Simulation summary

WC run on Sr3ZrTi2O9 [P-3m1], +1.5% [11-20]/[0001] shear strain finished: effective mass of electrons = 0.56 mₑ
r²SCAN+rVV10 run on GaAlB2N4 [P3m1], at 8 GPa finished: DOS within ~0.2 eV of E_F = 0.342 states/eV per atom
PBE+U run on EuBrI [Pnma] finished: net magnetization = 2.33 μ_B/atom
PET-MAD-S 1.6 (machine-learned potential) run on Cd3SnSe2Te2 [Pmmm] (remark: without LO-TO splitting) finished: highest optical phonon frequency at Γ = 133 cm⁻¹
PBE run on GaAl2N3 [P3m1], +1.5% biaxial strain in the (10-10) plane, other dimensions held (remark: doubtful) finished: m_h* (harmonic average over directions) = 0.540 mₑ
PBE+D3(BJ) run on Hf3SnS8 [P2/m] finished: mass density = 5.738 g cm⁻³, ⟨d_NN⟩ = 2.546 Å, a-axis length = 6.299 Å, unit cell dimension b = 3.618 Å, c = 11.57 Å, β (conventional cell) = 90.65 degrees
MACE-MPA-0 (machine-learned potential) run on InScGaAlO6 [R3] finished: volume = 10.9 Å³/atom
PBEsol run on α-silicon nitride, uniaxial strain ∥ [1-100]: -3%, transverse dimensions constant finished: energy difference ΔE with respect to the unstrained lattice = 12.08 meV/atom, uniaxial stress (+ tensile, − compressive) = -12.35 GPa
PET-OMAD-S (machine-learned potential) run on ordered HgTe0.5S0.5 [P4/mmm] finished: ΔH_f = 0.00 eV per atom
LDA run on ZrVC2 [R-3m], uniaxial [11-20] strain of -1.2% finished: DOS within ~0.2 eV of E_F = 0.418 states/eV per atom, average Fermi velocity = 4.193 10⁵ m/s, energy difference ΔE with respect to the unstrained lattice = 2.142 meV/atom, uniaxial stress (+ tensile, − compressive) = -5.523 GPa
PET-OMat-S (machine-learned potential) run on TiNi [P4/nmm] finished: ΔH_f = -0.33 eV per atom [experiment: TiNi (B2, Pm-3m): formation enthalpy = -68 kJ/mol]
rev-vdW-DF2 run on SbBAs2 [P-3m1] (remark: without LO-TO splitting) finished: highest optical phonon frequency at Γ = 775 cm⁻¹
spline MEAM (force field) run on β-tantalum [P4_2/mnm] finished: volume = 18.5 Å³/atom [experiment: Ta (P-421m): volume = 18.41 Å³/atom (diffraction)]
SevenNet-l3i5 (machine-learned potential) run on La2ScAlO6 [P4/mmm], pressure: 2.5 GPa finished: volume = 12.0 Å³/atom
PBEsol run on β-nickel(II) sulfide, (0001) biaxial strain, ε = -2% finished: a-axis length = 9.225 Å, c = 3.142 Å, mass density = 5.856 g cm⁻³, ⟨d_NN⟩ = 2.171 Å, shortest Ni–X distance (X in the first shell) = 2.171 Å, longest Ni bond length in the first coordination shell = 2.450 Å [experiment: unstrained NiS (millerite, R3m): a = 9.616, c = 3.152 Å, density = 5.5 g/cm³ (specific gravity)]
PBE run on tantalum dioxyfluoride [P4/mmm], uniaxial [001] strain of -3.6% (remark: without LO-TO splitting) finished: highest optical phonon frequency at Γ = 603 cm⁻¹